Computed values

vdW-DF-cx gives NbMoCr3C2 (Cm) (remark: doubtful: the average over energy may be far from the value at the Fermi level itself, and can even change the other way) a density of states N(E) averaged over approximately EF ± 0.2 eV of 0.638 states/eV per atom.
r2SCAN+SOC predicts that Y3Rh2Pt (P4/mmm) (remark: doubtful) has a density of states N(E) averaged over approximately EF ± 0.2 eV of 0.411 states/eV per atom.
r²SCAN predicts that Au5Ag4Bi (P3m1) has a density of states N(E) averaged over approximately EF ± 0.2 eV of 0.300 states/eV per atom.
r²SCAN predicts that NbCrN (P4/nmm) (+1% uniaxial strain along [110]) has a density of states N(E) averaged over approximately EF ± 0.2 eV of 0.371 states/eV per atom, an E_strained − E_unstrained of 2.114 meV/atom and a uniaxial tensile stress (negative in compression) of 6.148 GPa.
rMS-RPBEl predicts that ZnCuSi2O6 (R3) has a density of states N(E) averaged over approximately EF ± 0.2 eV of 0.348 states/eV per atom, a spin polarization near the Fermi level of -100 % and a largest on-site spin moment of 0.663 μ_B.
GGA-PBEsol gives Au3TaTe4 (P-42m) (-1% biaxial strain in the (001) plane) a density of states N(E) averaged over approximately EF ± 0.2 eV of 0.121 states/eV per atom, an E_strained − E_unstrained of 1.015 meV/atom and an average in-plane normal stress (+ tensile, − compressive) of -0.605 GPa.
LDA predicts that ordered Ga2S1.5SeTe0.5 (Cm) has a density of states N(E) averaged over approximately EF ± 0.2 eV of 0.173 states/eV per atom.
r²SCAN predicts that Ag3In (I4/mmm) has a density of states N(E) averaged over approximately EF ± 0.2 eV of 0.279 states/eV per atom and a Fermi-surface average of vF of 13.41 10⁵ m/s.
r²SCAN gives RuAg3Co2 (P3m1) a density of states N(E) averaged over approximately EF ± 0.2 eV of 0.675 states/eV per atom, a spin polarization near the Fermi level of -39.16 % and a largest on-site spin moment of 2.085 μ_B.
LDA predicts that NbRu5C4 (P4/mmm) (remark: doubtful) has a density of states N(E) averaged over approximately EF ± 0.2 eV of 0.619 states/eV per atom.
GGA-PBEsol predicts that Au3Cu (P6_3/mmc) has a density of states N(E) averaged over approximately EF ± 0.2 eV of 0.285 states/eV per atom and an energy relative to the Pm-3m phase of 6.60 meV/atom.
HSE predicts that NbSnPtS6 (P3m1) (applied [1-100]–[11-20] shear of +3.38%) has a density of states N(E) averaged over approximately EF ± 0.2 eV of 0.179 states/eV per atom.
rev-vdW-DF2 predicts that ordered Al0.5In0.5N (P2_1/m) has a density of states N(E) averaged over approximately EF ± 0.2 eV of 0.201 states/eV per atom.
GAM gives HfZr2C2 (Immm) a density of states N(E) averaged over approximately EF ± 0.2 eV of 0.433 states/eV per atom.
MN12-SX predicts that HgBiSb (C2/m) has a density of states N(E) averaged over approximately EF ± 0.2 eV of 0.256 states/eV per atom.
r2SCAN+rVV10 gives Y4P3Bi (Cmmm) a density of states N(E) averaged over approximately EF ± 0.2 eV of 0.099 states/eV per atom.
LDA predicts that LaLuAsBi (R3m) has a density of states N(E) averaged over approximately EF ± 0.2 eV of 0.178 states/eV per atom and a Fermi-surface average of vF of 5.459 10⁵ m/s.
MVS predicts that MnGa4 (Im-3m) (-1% equibiaxial strain in (110)) (remark: not the ground state) has a density of states N(E) averaged over approximately EF ± 0.2 eV of 0.358 states/eV per atom, a spin polarization near the Fermi level of 69.23 % and a largest on-site spin moment of 1.065 μ_B. In experiments on MnGa4 (Im-3m), the ordered moment is 0.8 μB (for Mn, at 1.5 K, by neutron powder diffraction, on a polycrystal).
rSCAN gives WNiRu (Cmmm) a density of states N(E) averaged over approximately EF ± 0.2 eV of 1.014 states/eV per atom.
LDA gives lanthanum carbide (LaC2) (Fm-3m) a density of states N(E) averaged over approximately EF ± 0.2 eV of 0.917 states/eV per atom and a Fermi-surface average of vF of 4.938 10⁵ m/s.
r²SCAN predicts that Mn5Si2Al (I4/mmm) has a density of states N(E) averaged over approximately EF ± 0.2 eV of 0.549 states/eV per atom, a spin polarization near the Fermi level of -68.81 % and a largest on-site spin moment of 1.276 μ_B.
r²SCAN predicts that Ta4Mo3 (I4/mmm) (-1% uniaxial strain along [100]) has a density of states N(E) averaged over approximately EF ± 0.2 eV of 0.823 states/eV per atom, an E_strained − E_unstrained of 1.092 meV/atom and a uniaxial tensile stress (negative in compression) of -2.277 GPa.
GGA-PBEsol gives Ta4N5 (I4/m) (-2% equibiaxial strain in (100)) a density of states N(E) averaged over approximately EF ± 0.2 eV of 0.172 states/eV per atom, an E_strained − E_unstrained of 22.28 meV/atom and an average in-plane normal stress (+ tensile, − compressive) of -16.48 GPa.
WC predicts that V3Sb (Pm-3n) (with the lattice vectors of Nb3Sb) has a density of states N(E) averaged over approximately EF ± 0.2 eV of 0.913 states/eV per atom.